DFT results

[r2SCANh] ordered CuIn0.5Ga0.0625Al0.4375SeS (P1, #1): calculated E_gap = 1.6 eV
[DFT-r2SCAN] Tm3Co2Si7 (Cmmm, #65) (remark: 4f levels left out): calculated E_gap = 0.0 eV
[DFT-HSE06] Ca7Ce8Re8AuH48 (R3m, #160): calculated E_gap = 0.4 eV
[G0W0 with spin-orbit coupling] CsHgScTe3 (Cmcm): calculated E_gap = 1.7 eV
[DFT-r2SCAN] Sr5InAl5 (P-6m2): calculated E_gap = 0.0 eV
[DFT-HSE06] RbLiSnO2 (C2/m, #12): calculated E_gap = 2.9 eV
[DFT-HSE06] MnIn8Ga7Al16O48 (C2, #5): calculated E_gap = 2.8 eV
[DFT-HSE06] Ba3Mo2O9 (Cm, #8): calculated E_gap = 3.8 eV
[G0W0 with spin-orbit coupling] paraelectric SbSI: calculated E_gap = 2.3 eV [measured: band gap 1.88 eV]
[r2SCANh] Ga12Al3BP16 (I-43m, #217): calculated E_gap = 2.3 eV
[DD-r2SCANH with spin-orbit coupling] BaTi2O5 (C2): calculated E_gap = 4.3 eV [measured: band gap 3.4 eV (single crystal, optical absorption edge)]
[HSEsol] Lu2ZrO5 (Cmcm, #63): calculated E_gap = 5.7 eV